Calculated properties

Compound & Space group & System & Functional & Remark & Result & measured \\
\hline
Cu2In2SSe3 & C2 & - & PBE & - & ρ 5.305 g/cm^3; mean nearest-neighbour distance 2.422 Å; length of lattice vector a 13.02 Å; unit cell dimension b 5.794 Å; unit-cell parameter c 5.798 Å; β (conventional cell) 116.4 deg & - \\
In2PAs & P-4m2 & - & r2SCAN & - & lowest optical phonon frequency at Γ (imaginary shown as negative) 64.82 1/cm & - \\
BaSrRuTiO6 & I-4m2 & - & HSE06 & - & maximum local spin moment 1.177 μB & - \\
AgCuAs₂Te₂ & Pmn2₁, orthorhombic & - & PET-OMat-S (machine-learned potential) & without LO-TO splitting & highest phonon wavenumber at q = 0 (without LO–TO splitting) 218 1/cm & - \\
Fe3NiSi & P213 & +1.2% biaxial strain in the (001) plane & PBEsol & - & electronic density of states near the Fermi level (within about 0.4 eV) 0.927 states/eV per atom; near-EF spin polarization -28.53 %; maximum local spin moment 2.171 μB; strain energy 3.114 meV atom⁻¹; ⟨σ∥⟩ (tension positive) 3.789 GPa & - \\
ordered In₀.₅Al₀.₅BN₂ & P3m1, trigonal & - & optB88-vdW & - & CBM effective mass 0.39 m_e & - \\
ordered Mg₀.₅Zn₀.₅SiO₃ & Cm, monoclinic & - & PBEsol & doubtful & mh* (harmonic average over directions) 2.071 m_e & - \\
GeSi₂ & Imma, orthorhombic & under 1.5 GPa & GW (G0W0@PBEsol) & - & computed VBM–CBM gap 0.90 eV & - \\
AgLi₃O₈ & Amm2, orthorhombic & - & revPBE+D3(BJ) & - & computed VBM–CBM gap 0.00 eV & - \\
PbAl₂SnO₆ & Fm3̄m, cubic & - & PBEsol & - & average volume per atom 10.4 Å^3/atom & - \\
cubic AlP & - & (110)-plane biaxial strain: -2% & PBE & - & ρ 2.370 g/cm^3; mean nearest-neighbour distance 2.353 Å; distance from aluminum to the closest atom in its first coordination shell 2.353 Å; longest Al bond length in the first coordination shell 2.373 Å; strain along the (110) plane normal 1.327 % & unstrained AlP (F-43m): density 2.42 g/cm³ \\
CaO & - & - & PBE & - & average ε∞ 3.782 & electronic permittivity 3.28 (NaCl type) \\
ordered GaP₀.₇₅As₀.₂₅ & Amm2, orthorhombic & - & PBE & - & length of lattice vector a 3.937 Å; unit cell dimension b 7.871 Å; unit-cell parameter c 11.12 Å; ρ 4.306 g/cm^3; mean nearest-neighbour distance 2.395 Å & - \\
GaN & - & - & B3LYP & - & computed VBM–CBM gap 3.38 eV & band gap 3.36 eV (bulk) \\
BaZrO₂ & R3m, rhombohedral & - & SevenNet-0 (machine-learned potential) & without LO-TO splitting & highest phonon wavenumber at q = 0 (without LO–TO splitting) 561 1/cm & - \\
LaRu₃As₂ & P6/mmm, hexagonal & - & LDA & doubtful: it includes the strain energy of another functional's geometry & formation enthalpy -0.48 eV/atom & - \\
Ta₂NbC₃ & I4/mmm, tetragonal & - & LDA & doubtful: it includes the strain energy of another functional's geometry & formation enthalpy -0.68 eV/atom & - \\
Fe₄AsPCl₂ & P4mm, tetragonal & AFM, alternating (100) planes & vdW-DF-cx & - & net magnetic moment μ 0.11 μB/atom & - \\
ordered Cd₀.₇₅Zn₀.₂₅Se & P3m1, trigonal & (0001)-plane biaxial strain: -0.75% & MACE-MPA-0 (machine-learned potential) & - & strain energy 0.795 meV atom⁻¹; ⟨σ∥⟩ (tension positive) -0.600 GPa & - \\
orthorhombic BaTiO₃ & - & (010)-plane biaxial strain: -3% & PBE & - & static dielectric constant ε0 39.7 & unstrained BaTiO3 (orthorhombic perovskite, Amm2): static permittivity 800 (213 to 268 K, approximate, below 100 MHz) \\
α-NiS & P6₃/mmc, hexagonal & - & PET-OMat-S (machine-learned potential) & without LO-TO splitting & highest phonon wavenumber at q = 0 (without LO–TO splitting) 256 1/cm & NiS (R3m): highest zone-centre phonon 370 cm⁻¹ (Raman) \\
InAlO₃ & I4/mcm, tetragonal & - & PBE & - & average volume per atom 10.3 Å^3/atom & - \\
CdI2-type MgI₂ & - & (0001)-plane biaxial strain: -2% & CHGNet 0.3.0+D3(BJ) (machine-learned potential) & - & strain energy 2.972 meV atom⁻¹; ⟨σ∥⟩ (tension positive) -0.784 GPa & - \\
MnNiP & Pnma, orthorhombic & - & LDA & - & formation enthalpy -0.61 eV/atom & - \\
PbWS₂Se₂ & P2/m, monoclinic & - & r2SCAN+rVV10 & doubtful: it includes the strain energy of another functional's geometry & formation enthalpy -0.38 eV/atom & - \\
Zr₄CAs₄ & I4/mmm, tetragonal & (001)-plane biaxial strain: -1.2% & PBEsol & doubtful & strain energy 2.539 meV atom⁻¹ & - \\
ordered Ba₀.₅Sr₀.₅ZrO₃ & Amm2, orthorhombic & - & MACE-MPA-0 (machine-learned potential) & - & average volume per atom 15.0 Å^3/atom & - \\
Hf₂V₃N₅ & R3̄m, rhombohedral & (0001)-plane biaxial strain: +0.8% & PBEsol & - & length of lattice vector a 3.049 Å; unit-cell parameter c 36.13 Å; ρ 9.926 g/cm^3; mean nearest-neighbour distance 2.121 Å; distance from nitrogen to the closest atom in its first coordination shell 2.079 Å; longest N bond length in the first coordination shell 2.218 Å & - \\
wurtzite AlSb & P6₃mc, hexagonal & - & HSE03 & - & computed minimum direct band gap 1.424 eV & AlSb (F-43m): smallest direct gap 2.22 eV (single crystal, 300 K, p-type, electroreflectance) \\
Y₂HfSiO₇ & Cm, monoclinic & - & r2SCAN+rVV10 & - & average volume per atom 14.4 Å^3/atom & - \\
CSiO₄ & F4̄3m, cubic & - & SevenNet-0 (machine-learned potential) & - & lowest optical phonon frequency at Γ (imaginary shown as negative) -184.8 1/cm & - \\
W2N & R-3m & - & r2SCAN & - & average volume per atom 12.1 Å^3/atom & - \\